DFT results

Pb2SeTe (I4_1/amd), (001) surface plane, film thickness 9.4 Å
functional: HISS
computed minimum direct band gap: 0.859 eV
measured: bulk PbSe0.5Te0.5 (alloy, Fm-3m): band gap 0.3 eV (300 K, optical gap)

ScFe2Pt9 (P4/mmm), Co substituting for Pt (site 4 of 4), 2.78% Co
functional: r²SCAN
remark: not the ground state
cell length a: 3.916 Å
lattice constant c: 11.74 Å
mean distance between the dopant and its 12 nearest neighbours: 2.739 Å
ΔV_atom/V_atom: -0.422 %

Ta12Cr (R-3m)
functional: r²SCAN
cell volume per atom: 18.1 A^3/atom

Ti3In (Pm-3n), neutral vacant titanium site, 32 atoms/cell
functional: r2SCAN+SOC
electronic density of states near the Fermi level (within about 0.4 eV): 1.290 states/eV per atom

Ta4AuC2As (P-6m2)
functional: GGA-PBEsol
cell volume per atom: 14.2 A^3/atom

Y2Sc3AlN6 (Pm), phosphorus at the nitrogen position (site 1 of 6), substitution level 1/12
functional: HISS
computed widest band gap in the vicinity of the Fermi level: 1.554 eV
computed energy gap between occupied and unoccupied states: 1.554 eV

Ta3Nb2CN4 (P3m1), neutral antisite nitrogen on the carbon sublattice, 40 atoms/cell
functional: r²SCAN
mean outward relaxation of the nearest neighbours around the defect: 0.007 Å
maximum displacement of a host atom from its unrelaxed position: 0.013 Å

hexagonal Ga2S3, titanium at the gallium position (site 1 of 2), substitution level 1/12
functional: r2SCAN+rVV10
ΔE_sub: -1.07 eV